DFT results

* zabuyelite (lithium carbonate) in #15, (001) slab, 5.8 Å film: PET-OMat-S (machine-learned potential) γ$_{surf}$ 0.17 J/m^2
* MnP-type nickel monosilicide in #62: DFT (LDA) volume per atom 11.5 Å3/atom [measured: volume = 12.09 Å³/atom (diffraction)]
* InGaSeTe, neutral In vacancy in a sheet, 36-atom cell: DFT-PBEsol vertical distance between the top and bottom atoms 5.372 Å, mean outward displacement of first-shell atoms from the defect site -0.833 Å, largest atomic shift in the host crystal 1.283 Å
* MnP-type PdSi in Pnma, (100) surface, 11.1 Å film: DFT-PBEsol work function 4.92 eV
* SnSSe in C2/m, sheet, 1 layer: HSE06@PBE VBM depth below vacuum 6.61 eV
* tantalum hemicarbide (Ta$_{2}$C), (10$\bar{1}$0)-oriented film, about 8 Å thick, with V for the outermost Ta: DFT-PBE total magnetic moment per atom 0.35 μB/atom
* NbZrO$_{4}$ in #115, neutral Nb-site vacancy (VNb), 24-atom cell: DFT (LDA) mean outward displacement of first-shell atoms from the defect site 0.258 Å, largest atomic shift in the host crystal 0.401 Å
* SnVO$_{4}$ in #65, (100) slab, 9.7 Å film: DFT-PBEsol electronic DOS in a window of about ±0.2 eV centered on the Fermi energy 0.221 states/eV per atom, spin polarization P close to the Fermi level 99.96 %, maximum site-projected spin moment 0.816 μ_B
* tungsten phosphide (WP) in #109: DFT-PBEsol ΔE$_{f}$ -0.45 eV/atom
* Ni$_{2}$Co$_{2}$SiGe in #6, Pt substitutional on Ni (PtNi) (next to 5 Co, 2 Ge, 3 Ni and 3 Si), 25% Pt: RPBE electronic DOS in a window of about ±0.4 eV centered on the Fermi energy 0.706 states/eV per atom, spin polarization P close to the Fermi level -27.65 %, cell spin magnetic moment 2.006 μ_B, maximum site-projected spin moment 0.641 μ_B
* tungsten diselenide (WSe$_{2}$), ultrathin sheet: DFT (LDA) EA 3.69 eV
* R8 germanium: DFT-PBEsol electronic DOS in a window of about ±0.2 eV centered on the Fermi energy 0.133 states/eV per atom
* In3GaTeSe3 in P3m1, As substituting for Se (site 3 of 3), 16.7% As: PBE+D4 (remark: doubtful) cell spin magnetic moment 0.156 μ_B, maximum site-projected spin moment 0.078 μ_B
* Bi$_{2}$PdPtY$_{2}$ in #160, (11$\bar{2}$0) slab, 9.4 Å film: PET-MAD-S 1.6 (machine-learned potential) γ$_{surf}$ 1.14 J/m^2
* Ni$_{4}$YTb in #216: DFT-PBEsol electronic DOS in a window of about ±0.4 eV centered on the Fermi energy 1.660 states/eV per atom, spin polarization P close to the Fermi level -59.58 %, maximum site-projected spin moment 5.782 μ_B
* IrWO$_{4}$ in #65, (100) slab, 9.8 Å film: DFT-PBEsol γ$_{surf}$ 1.91 J/m^2
* TiWAlSn3 in Cc: PBEsol+SOC (remark: doubtful: it includes the strain energy of another functional's geometry) ΔE$_{f}$ -0.05 eV/atom
* Li$_{2}$SbNbO$_{6}$ in #38, (010) slab, 6.6 Å film: DFT-PBEsol γ$_{surf}$ 0.09 J/m^2
* 4H-lead iodide, Bi substitutional on Pb (BiPb), 1 in 8: r2SCAN+rVV10 (remark: doubtful: it includes the strain energy of another functional's geometry) substitutional energy 2.10 eV
* monoclinic gallium(III) selenide, Si substitutional on Ga (SiGa) (site 1 of 2), 8.33% Si: DFT-PBE a 6.811 Å, lattice parameter b 11.96 Å, length of lattice vector c 6.778 Å, average nearest-neighbor distance at the 4-coordinate dopant site 2.378 Å, lattice volume change on a per-atom basis 0.932 %
* InSc$_{2}$N$_{3}$ in #164, Ti substitutional on Sc (TiSc) (site 1 of 2), 1 in 12: DFT-PBEsol (remark: doubtful: it includes the strain energy of another functional's geometry) substitutional energy 0.60 eV
* titanium dioxide-II in #60, (010) slab, 11.0 Å film: revPBE VBM depth below vacuum 6.97 eV [measured: TiO2 (anatase, I41/amd): ionisation energy = 7.3 eV (valence band maximum relative to vacuum)]
* Al$_{5}$P$_{3}$As$_{2}$ in #160: PET-OMAD-S+D3(BJ) (machine-learned potential) (remark: without LO-TO splitting) maximum zone-center phonon frequency (no LO-TO splitting) 467 cm⁻¹
* HfZr2N3 in P-3m1, (10-10) surface, 11.1 Å film: r2SCAN+rVV10 (remark: doubtful: it includes the strain energy of another functional's geometry) γ$_{surf}$ 2.87 J/m^2
* Ti3S4 in P63/m, (0001) surface, 5.0 Å film: DFT-PBEsol electronic DOS in a window of about ±0.2 eV centered on the Fermi energy 0.917 states/eV per atom
* platinum ditelluride (PtTe$_{2}$), (10$\bar{1}$0)-oriented film, about 14 Å thick: DFT-PBE electronic DOS in a window of about ±0.2 eV centered on the Fermi energy 0.401 states/eV per atom
* cotunnite (lead chloride), (100) slab, 11.3 Å film: WC EA 2.70 eV
* alumina (Al$_{2}$O$_{3}$) in #60, (100) slab, 7.1 Å film: DFT-HSE06 calculated band-gap energy 5.59 eV [measured: bulk Al2O3 (α, R-3c): band gap = 8.8 eV (300 K)]
* In in I4/mmm: WC electronic DOS in a window of about ±0.2 eV centered on the Fermi energy 0.430 states/eV per atom, average Fermi velocity 15.23 10⁵ m/s
* WCo3 in Pm-3m, neutral B interstitial, 32-atom cell, from the pure elements: PBE+rVV10L (remark: doubtful: it includes the strain energy of another functional's geometry) energy of formation -0.07 eV
* LiSbTe2 in P-3m1, (10-10) surface, 3.7 Å film: optB88-vdW work function 5.36 eV
* zinc-blende SiGe: PET-MAD-S 1.6 (machine-learned potential) volume per atom 21.4 Å3/atom